DFT results

La3LuAl4O12 in Im-3m; HSE06; atomic volume: 10.5 Å³ per atom
AuCu3-type YTl<sub>3</sub>, Y<sub>Tl</sub><sup>0</sup> center, supercell of 32 atoms; r²SCAN; mean outward displacement of first-shell atoms from the defect site: 0.008 Å; largest displacement of a host atom: 0.182 Å
trigonal Mo1 Se2 Te2 V1 in P3m1, #156, W<sub>Mo</sub> center, 1 in every 4 substituted; rVV10; substitution energy: 0.51 eV
hexagonal Cs1 Rb1 Se4 Y2 in P-6m2, #187, (11-20) surface, slab thickness = 8.4 Å; SevenNet-0 (machine-learned potential); surface formation energy: 0.41 J/m^2
rhombohedral Ag1 F2 H1 in R-3m, #166, (11-20) surface, slab thickness = 7.4 Å; HSE06@PBE; electron affinity (EA): 3.79 eV
FrCrSe2 in R3m; r2SCAN+SOC; reciprocal of the direction-averaged inverse hole effective mass: 0.497 m_0; highest spin moment of any atom: 3.245 μ_B; magnitude of the largest atomic orbital magnetic moment: 0.003 μ_B
tetragonal Ga1 In1 Sc1 Zr1 in P4mm, #99; TASK; DOS within ~0.2 eV of E<sub>F</sub>: 0.791 states/eV per atom
rhombohedral Cs1 F6 I1 in R-3, #148, (11-20) surface, slab thickness = 12.2 Å; r²SCAN; electron affinity (EA): 3.33 eV
rhombohedral Bi1 Sb1 Se1 Te2 in R-3m, #166, atomically thin sheet, 2-layer stack; rVV10; reciprocal of the direction-averaged inverse hole effective mass: 0.232 m_0
monoclinic Ge3 Sn1 Te4 in Pm, #6, B<sub>Ge</sub> center (site 2 of 3), 1 in every 12 substituted; r2SCAN+rVV10; total magnetization of the cell: 1 μ_B; highest spin moment of any atom: 0.407 μ_B
tetragonal Mg1 Pb4 S5 in I4, #79; r²SCAN; a-axis lattice constant: 9.215 Å; unit cell dimension c: 5.926 Å; density: 6.688 g/cm3; mean nearest-neighbour distance: 2.700 Å; average distance d<sub>avg</sub> from S to the 6 nearest atoms: 2.940 Å
hexagonal Al3 Mn1 Si2 Zr3 in P-62m, #189, (10-10) surface, slab thickness = 22.7 Å; HSE06; DOS within ~0.2 eV of E<sub>F</sub>: 0.320 states/eV per atom
rhombohedral Ge1 Sb2 Te4 in R3m, #160, Se<sub>Ge</sub> center, 1 in every 4 substituted; rev-vdW-DF2 (remark: doubtful: it includes the strain energy of another functional's geometry); substitution energy: 0.86 eV
rhombohedral Al1 Mn3 Sc2 in R-3m, #166, Lu<sub>Sc</sub> center, 1 in every 8 substituted; MACE-MPA-0 (machine-learned potential); substitution energy: 0.32 eV
hexagonal Al2 Hf6 Pt1 in P-62m, #189; r²SCAN; a-axis lattice constant: 7.912 Å; unit cell dimension c: 3.345 Å; vs expt.: a = 7.905, c = 3.344 Å (polycrystal, X-ray powder diffraction)
orthorhombic As4 B1 Ga1 In2 in Pmm2, #25, O<sub>i</sub><sup>0</sup> center, vs. pure elements, 32 atoms/cell; r²SCAN; E<sub>f</sub>: -2.53 eV
rhombohedral In1 O3 Sb1 in R-3, #148, atomically thin sheet, 1-layer; r2SCAN+D3(BJ); ionization potential: 5.78 eV
cubic Ge1 Ni4 S8 Sn1 in F-43m, #216; r2SCAN+rVV10; atomic volume: 17.2 Å³ per atom
trigonal Mn2 O6 Ti1 in P-31m, #162, (10-10) surface, slab thickness = 16.5 Å; PBEsol+DMFT (remark: not the ground state); maximum long-time d-shell magnetic moment in the paramagnetic phase: 2.893 μ_B; highest instantaneous on-site magnetic moment of the d electrons: 3.103 μ_B
CaMg2Ti2O7 in Imm2, neutral Ti vacancy, 24-atom cell; r²SCAN; total magnetization of the cell: 4 μ_B; highest spin moment of any atom: 0.867 μ_B
monoclinic Cl4 Hg1 In2 Pb1 in C2/m, #12, Sn<sub>In</sub> center, 1 in every 6 substituted; OFR2 (remark: doubtful: it includes the strain energy of another functional's geometry); substitution energy: 1.10 eV
rhombohedral Ag3 Cu4 in R3, #146; PET-OMAD-S (machine-learned potential); Hill shear modulus: 33.22 GPa; modulus of elasticity (Hill average): 92.10 GPa; elastic tensor component C<sub>11</sub>: 197.5 GPa; elastic tensor component C<sub>12</sub>: 114.9 GPa; elastic tensor component C<sub>13</sub>: 93.43 GPa; elastic tensor component C<sub>33</sub>: 216.4 GPa
monoclinic Co1 O6 Re1 Sr2 in P2<sub>1</sub>/c, #14; r²SCAN (remark: not the ground state); closest atom–atom distance: 1.905 Å
sulvanite-type Cu3VTe4 in P-43m, Ti substituting for V, 1 in 4; SevenNet-l3i5 (machine-learned potential); substitution energy: -1.25 eV